Simulation summary

CsCu3O2 (P-3m1) | PBE | lowest Γ-point phonon frequency excluding acoustic modes (imaginary reported as negative): 32.42 cm-1 | mean electronic dielectric constant ε∞: 4.420 | long-wavelength refractive index n∞ averaged over polarisation directions: 2.102
pilsenite (Bi4Te3) (R-3m, no. 166), +3% biaxial strain in the (0001) plane | GFN1-xTB (tight binding) | strain-induced change in total energy: 9.173 meV per atom | half-trace of the in-plane stress tensor (compression negative): 1.572 GPa
hexagonal gallium phosphide (P63/mmc, no. 194), at 1.5 GPa | rev-vdW-DF2 | V/N: 22.7 A^3/atom [expt.: GaP (F-43m) at ambient pressure: volume = 20.24 Å³/atom (diffraction)]
rhombohedral ordered Ge1.5Si1.5N4 (R3, no. 146), +2.25% biaxial strain in the (0001) plane | PBE | lattice parameter a: 9.653 angstrom | lattice parameter c: 5.740 angstrom | ρ_calc: 4.455 g/cm³ | ⟨dNN⟩: 1.793 angstrom | shortest Ge nearest-neighbour distance: 1.851 angstrom | maximum first-shell bond length around germanium: 1.892 angstrom
osbornite (titanium nitride) | rSCAN | V/N: 9.5 A^3/atom [expt.: volume = 9.49 Å³/atom (diffraction)]
tetragonal Ga2AlPAs2 (I-4m2, no. 119) | r²SCAN | mh* (harmonic average over directions): 0.204 m0
GaLuO3 (Cm) | HSE06@PBE (remark: doubtful: the cells may differ in a second way, such as a distortion that only some of them made, so their differences needn't come from the stated change) | calculated minimum direct band gap: 4.439 eV
TiSeTe, free-standing 2D crystal | LDA | WF: 5.41 eV
orthorhombic In6P5As (C222, no. 21), -2.4% biaxial strain in the (001) plane, other dimensions held | PBE | strain-induced change in total energy: 13.30 meV per atom | half-trace of the in-plane stress tensor (compression negative): -3.463 GPa
BC2P (P2221), -2.4% uniaxial strain along [100] | PBE | calculated minimum direct band gap: 0.933 eV
CdZn7S8 (P3m1) | Stillinger-Weber (force field) | V/N: 20.4 A^3/atom
trigonal ZrTaNb4N6 (P3m1, no. 156) | PBE | ρ_calc: 9.037 g/cm³ | ⟨dNN⟩: 2.235 angstrom | lattice parameter a: 2.982 angstrom | lattice parameter c: 17.37 angstrom | avg. NN distance at the Zr site (6 neighbors): 2.317 angstrom